Calculated properties

When trigonal Cd3S2Te (#156) is calculated with vdW-DF, the mean atomic volume is 31 Å^3/atom.
When orthorhombic BeCGeTe (#24) (-1.6% uniaxial strain along [100]) is calculated with GGA-PBEsol, the mean atomic volume is 17 Å^3/atom.
We ran GGA-PBE on t-HfO2 (+1.6% biaxial strain in the (001) plane) and found that its mean atomic volume is 12 Å^3/atom. Experiment gives unstrained HfO2 (P21/c) a volume of 11.53 Å³/atom (diffraction).
We ran PET-OMAD-S (machine-learned potential) on cubic Si2Ta (#225) and found that its mean atomic volume is 18 Å^3/atom. In experiments on Si2Ta (P6422), the volume is 14.47 Å³/atom (diffraction).
When rhombohedral AlGa2O6Y (#146) is calculated with GGA-PBE, the mean atomic volume is 11 Å^3/atom.
We ran PET-OMat-S (machine-learned potential) on tetragonal PbSi9 (#82) and found that its mean atomic volume is 22 Å^3/atom.
We ran GGA-PBEsol on rhombohedral BiO3Ru (#161) and found that its mean atomic volume is 12 Å^3/atom.
We ran GGA-PBEsol on monoclinic P4PdZn (#7) (-2% uniaxial strain along [001]) and found that its mean atomic volume is 17 Å^3/atom.